First-principles data

formula, space group, system, method, result, experiment
ordered Ge₀.₂₅Si₀.₇₅, No. 160, -, SevenNet-0 (machine-learned potential), shear modulus (Hill average) 39.56 GPa; Young's modulus (Hill average) 102.3 GPa; elastic constant C11 138.9 GPa; elastic constant C12 57.26 GPa; elastic constant C13 51.74 GPa; elastic constant C33 140.8 GPa, -
wurtzite CuBr, -, -, PBE, calculated band gap 0.47 eV, "CuBr (cubic, F-43m): band gap = 2.94 eV (300 K, direct)"
PdCu₅, No. 12, +0.8% biaxial strain in the (010) plane, PET-OMAD-S (machine-learned potential), "energy relative to the unstrained cell 1.151 meV/atom; mean in-plane stress, positive in tension 1.919 GPa", -
Li2SbNbO6, R-3, -, PBEsol, formation energy -2.15 eV per atom, -
InB₅N₄P₂, No. 38, -, rev-vdW-DF2, formation energy 0.09 eV per atom, -
CdSnSe₂, No. 187, on the lattice of CdSnS2, LDA, density of states within about 0.2 eV of the Fermi level 0.326 states/eV per atom, -
nisbite (NiSb₂), -, -0.5% biaxial strain in the (010) plane, PET-MAD-S 1.6 (machine-learned potential), volume 21.0 Å³ per atom, unstrained NiSb2 (Pnnm): volume = 20.95 Å³/atom (diffraction)
LiAg₇O₄, No. 12, -1.5% biaxial strain in the (100) plane, PBEsol, calculated smallest direct gap 0.526 eV, -